With OFR2, we obtain for Mn₂FeAs (F4̄3m) (remark: doubtful) a density of states within about 0.2 eV of the Fermi level of 0.656 states/eV per atom, a mean Fermi velocity of 1.898 10⁵ m/s, a spin polarisation near the Fermi level of 98.78 % and a largest spin moment on one atom of 2.691 μB.
Calculations on ordered InP₀.₂₅Sb₀.₇₅ (R3m) (uniaxial [0001] strain of -1.5%) with PET-OMat-S (machine-learned potential) yield an energy relative to the unstrained cell of 1.846 meV/atom and a uniaxial stress, positive in tension of -1.128 GPa.
Calculations on Hf₃Ge₂SiN₈ (R3m) with HSE06 hybrid DFT yield a computed band gap of 0.89 eV.
Calculations on Ba₃Tb₂O₅Cl₂ (I4/mmm) (biaxially strained by +1.2% in the (110) plane) with HSE06 hybrid DFT yield a magnetic moment of 1.00 μB/atom.
Calculations on SrMgSi (Pnma) with r2SCAN meta-GGA yield a volume of 25.3 Å³/atom.
Calculations on K₂CdTiO₄ (I4̄) with r2SCAN meta-GGA yield a computed band gap of 3.53 eV.
With r2SCAN+rVV10, we obtain for C2H12F6N6Ti (C2/m) (+1.2% biaxial strain in the (001) plane) (remark: doubtful) a hole mass (harmonic mean over directions) of 2.212 m_e.
With LAK, we obtain for V₃Cr₂ (R3̄m) (in the V₃Mo₂ lattice) a density of states within about 0.2 eV of the Fermi level of 1.147 states/eV per atom.
With vdW-DF-C09, we obtain for cubic CsPbCl₃ (Pm3̄m) (biaxially strained by +1% in the (001) plane, cell otherwise fixed) an energy relative to the unstrained cell of 1.602 meV/atom and a mean in-plane stress, positive in tension of 0.702 GPa.
With HSEsol, we obtain for Y4AlS3 (I4/mmm) (on the lattice of Y4InS3) a computed band gap of 0.00 eV.
With GW (G0W0 from HSE06), we obtain for Cd2Zn4S5Te (P3) (-3% biaxial strain in the (0001) plane) a computed smallest direct gap of 3.022 eV.
With DFT (PBEsol), we obtain for PtAu₂Ag₄ (Cmmm) a density of states within about 0.2 eV of the Fermi level of 0.304 states/eV per atom.
Calculations on CuPdCo₂O₄ (P2/m) with SevenNet-l3i5 (machine-learned potential) yield a shear modulus (Hill average) of 33.83 GPa, a Young's modulus (Hill average) of 92.61 GPa, a Poisson's ratio (Hill average) of 0.369, a longitudinal speed of sound in a polycrystal of 5.040 km/s, a transverse speed of sound in a polycrystal of 2.297 km/s and an elastic Debye temperature of 342.6 K.
Calculations on 4H-SnS₂ (P6₃mc) (under an applied pressure of 4 GPa) with HSE06+D3(BJ) yield a computed band gap of 1.76 eV. When SnS2 (4-layer polytype, P63mc) at ambient pressure is measured, the band gap is 2.22 eV (optical absorption).
With r2SCAN meta-GGA, we obtain for eta-AuSn₄ (Ccce) (uniaxial [100] strain of +2.4%) a longest distance from Au to its first shell of neighbours of 2.909 Å and a mean transverse strain of -0.882 %.
Calculations on GeWSSe₃ (Pm) (in the SnWSSe₃ lattice) with rVV10 yield a density of states within about 0.2 eV of the Fermi level of 0.228 states/eV per atom.
Calculations on Fe₂YO (Imma) with DFT (PBEsol) yield a magnetic moment of 0.15 μB/atom.
With PET-OMat-S (machine-learned potential), we obtain for Ge4SnS2Se3 (R-3m) an elastic constant C44 of 47.33 GPa, a Poisson's ratio (Hill average) of 0.261, a longitudinal speed of sound in a polycrystal of 4.270 km/s, a transverse speed of sound in a polycrystal of 2.428 km/s and an elastic Debye temperature of 284.2 K.
With PET-OMat-S+D3(BJ) (machine-learned potential), we obtain for Se (R3̄m) (under an applied pressure of 2 GPa) a volume of 23.0 Å³/atom. In experiments on Se (P21/c) at ambient pressure, the volume is 30.28 Å³/atom (diffraction).
With r2SCAN meta-GGA, we obtain for Pb₄Sn₃Se₂Te₅ (R3m) (biaxially strained by -2.25% in the (0001) plane) a volume of 31.7 Å³/atom.
Calculations on CoPtNi4Si6 (Pmm2) with HLE17 yield a density of states within about 0.4 eV of the Fermi level of 0.263 states/eV per atom.
With PET-MAD-S 1.6 (machine-learned potential), we obtain for AgGa2S3I (Cm) a formation energy of -0.70 eV/atom.
Calculations on Rh4CuAl3 (R-3m) (+1% uniaxial strain along [1-100], other dimensions held) with r2SCAN meta-GGA yield a density of states within about 0.2 eV of the Fermi level of 0.350 states/eV per atom, an energy relative to the unstrained cell of 1.423 meV/atom and a uniaxial stress, positive in tension of 3.506 GPa.
Calculations on Sc₆PtS₂ (P6̄2m) with PET-OMAD-S (machine-learned potential) yield a shear modulus (Hill average) of 41.71 GPa, a Young's modulus (Hill average) of 107.3 GPa, an elastic constant C11 of 134.2 GPa, an elastic constant C12 of 69.25 GPa, an elastic constant C13 of 60.43 GPa and an elastic constant C33 of 110.6 GPa.